First-principles data

Compound & Space group & System & Theory & Remark & Result & lab value \\
\hline
rorisite (CaFCl) & P4/nmm & at 2.5 GPa & PBEsol & - & low-frequency dielectric constant 9 & - \\
NiCo$_2$Ru & P$\bar{6}$m2 & - & PET-OMat-S (machine-learned potential) & - & Hill shear modulus 100.9 GPa; E$_{VRH}$ 258.4 GPa; elastic constant C$_{11}$ 347.0 GPa; elastic constant C$_{12}$ 135.7 GPa; elastic constant C$_{13}$ 114.4 GPa; elastic constant C$_{33}$ 340.1 GPa & - \\
NbC & Fm$\bar{3}$m & using the VC cell parameters & PBE & - & elastic constant C$_{44}$ 227.8 GPa; ν (Hill average) 0.286; longitudinal acoustic velocity (polycrystalline average) 11.00 km s⁻¹; transverse wave speed c$_T$ in a polycrystalline solid 6.020 km s⁻¹; Θ$_D$ (elastic) 961.3 K & unstrained NbC (NaCl type, Fm-3m): Debye temperature 637 K (298 K, diffraction, X-ray Debye-Waller factors); unstrained NbC (cubic, Fm-3m): Poisson's ratio 0.22 (293 K) \\
ordered Ga$_{0.75}$Al$_{0.25}$P$_{0.25}$As$_{0.75}$ & Amm2 & - & GW (G0W0@PBE) & - & calculated band-gap energy 1.4 eV & - \\
SnRuBa$_2$O$_6$ & P4/mmm & +2% [100] uniaxial strain & PBE & - & density of states N(E) averaged over approximately E$_F$ ± 0.2 eV 0.325 states/eV per atom; spin polarization near the Fermi level -56.02 %; largest single-site spin moment (m$_{max}$) 1.490 μB; energy relative to the unstrained structure 3.586 meV atom⁻¹; uniaxial stress (+ tensile, − compressive) 4.153 GPa & - \\
ordered SnS$_{0.5}$Se$_{0.5}$ & Pmn2$_1$ & at p = 2 GPa & GW (G0W0@PBE) & - & calculated min. direct gap 1.045 eV & - \\
Ca$_2$BaF$_6$ & P$\bar{3}$m1 & +1.6% biaxial (0001) strain at constant perpendicular cell length & PET-OMAD-S+D3(BJ) (machine-learned potential) & - & energy relative to the unstrained structure 3.801 meV atom⁻¹; half-trace of the in-plane stress tensor (compression negative) 2.442 GPa & - \\
VO$_2$ & P4$_2$nm & - & rSCAN & not the ground state & magnetic moment 0.0 μ_B/atom & - \\
Ag$_5$MgP & P4/mmm & - & PET-OMat-S (machine-learned potential) & - & Hill shear modulus 21.75 GPa; E$_{VRH}$ 59.55 GPa; elastic constant C$_{11}$ 105.4 GPa; elastic constant C$_{12}$ 54.71 GPa; elastic constant C$_{13}$ 65.95 GPa; elastic constant C$_{33}$ 99.12 GPa & - \\
AlZr$_6$SiC$_4$ & P$\bar{6}$m2 & - & PBE & doubtful: it includes the strain energy of another functional's geometry & formation energy from the elements -0.8 eV atom⁻¹ & - \\
Mo2SSe3 & P3m1 & - & PBE & - & calculated band-gap energy 0.7 eV & - \\
CuAl5 & Pmmn & - & EAM (force field) & - & Hill shear modulus 39.23 GPa; E$_{VRH}$ 106.2 GPa; ν (Hill average) 0.353; longitudinal acoustic velocity (polycrystalline average) 6.811 km s⁻¹; transverse wave speed c$_T$ in a polycrystalline solid 3.246 km s⁻¹; Θ$_D$ (elastic) 443.2 K & - \\
NaHgSb & P63/mmc & - & PET-MAD-S 1.6+D3(BJ) (machine-learned potential) & - & V/N 29 Å³ per atom & - \\
Ge8Se3Te5 & Cm & +1.5% biaxial strain in the (001) plane & r2SCAN & - & calculated band-gap energy 0.3 eV & - \\
ordered In$_{0.5}$Al$_{0.5}$N & P3m1 & - & RPBE+D3 & - & conduction-band effective mass 0.16 m_0 & - \\
cubic TiSrO$_3$ & - & -1.5% strain along [001], no Poisson relaxation & PET-OMat-S (machine-learned potential) & - & energy relative to the unstrained structure 2.834 meV atom⁻¹; uniaxial stress (+ tensile, − compressive) -5.044 GPa & - \\
Ti$_2$NiZnO$_6$ & R3 & - & PBE & - & calculated density 5.019 g/cm^3; average nearest-neighbor distance 1.918 Å; lattice parameter a 5.095 Å; lattice parameter c 13.94 Å; mean Zn-site bond distance (CN = 6) 2.146 Å & - \\
Na4CrNi3O8 & R-3m & - & PBE+U & - & lattice parameter a 6.197 Å; lattice parameter c 14.93 Å & - \\
Ti2GaAl & P4/mmm & +0.75% biaxial strain in the (001) plane & r2SCAN & - & density of states N(E) averaged over approximately E$_F$ ± 0.2 eV 0.719 states/eV per atom; energy relative to the unstrained structure 0.843 meV atom⁻¹; half-trace of the in-plane stress tensor (compression negative) 1.476 GPa & - \\
PdMn$_5$ & P$\bar{3}$m1 & using the Co$_5$Pd cell parameters & PBEsol & doubtful & calculated band-gap energy 0.0 eV & - \\
AgCs$_3$O & P6$_3$/mmc & ε$_{biax}$ = -2% in the (10$\bar{1}$0) plane & mBJ & doubtful & conduction-band effective mass 0.57 m_0 & - \\
FeVBr$_6$ & - & two-dimensional crystal & r2SCAN & - & work function Φ 6.1 eV & - \\
HfS$_2$ & Pa$\bar{3}$ & - & LDA & - & bulk modulus B 126 GPa & HfS2 (P-3m1): bulk modulus 31.9 GPa \\
CoMnS & P4$_2$/mmc & - & PBEsol & - & V/N 13 Å³ per atom & - \\
WTi & Cmmm & ε$_{biax}$ = +1% in the (010) plane & vdW-DF-cx & - & density of states N(E) averaged over approximately E$_F$ ± 0.2 eV 1.452 states/eV per atom; average v$_F$ 3.923 10⁵ m/s & - \\
CdZnSe2 & P-4m2 & - & LDA & - & calculated band-gap energy 0.7 eV & CdZnSe2 (alloy, F-43m): band gap 2.1 eV (experimental value quoted from Adachi's 2009 compilation) \\
Ta4VC5 & R-3m & - & PBE & - & density of states N(E) averaged over approximately E$_F$ ± 0.2 eV 0.384 states/eV per atom & - \\
Li8SrMgB4O12 & P2/m & - & PBEsol & doubtful: it includes the strain energy of another functional's geometry & formation energy from the elements -2.4 eV atom⁻¹ & - \\
ordered GaP$_{0.5}$As$_{0.5}$ & P$\bar{4}$m2 & using the Al$_2$PAs cell parameters & LDA & - & Hill shear modulus 50.39 GPa; E$_{VRH}$ 124.4 GPa; elastic constant C$_{11}$ 154.2 GPa; elastic constant C$_{12}$ 25.79 GPa; elastic constant C$_{13}$ 54.13 GPa & - \\
PtTi$_6$ZrSi$_8$ & Pm & - & PET-OMat-S (machine-learned potential) & - & V/N 15 Å³ per atom & - \\
ordered Sn$_{0.5}$Si$_{0.5}$O$_2$ & P2$_1$/c & - & PBEsol & - & formation energy from the elements -2.2 eV atom⁻¹ & - \\
layered hexagonal AlN & P6$_3$/mmc & - & PBE+D3(BJ)-ATM & - & frequency of the lowest Γ-point optical mode (negative values denote imaginary frequencies) 246.3 cm-1; mean high-frequency relative permittivity 4.667; mean long-wavelength refractive index 2.160; Δn (n$_e$ − n$_o$) 0.106 & AlN (P63mc): electronic permittivity 4.6; AlN (wurtzite, P63mc): refractive index 2.15 (300 K, infrared) \\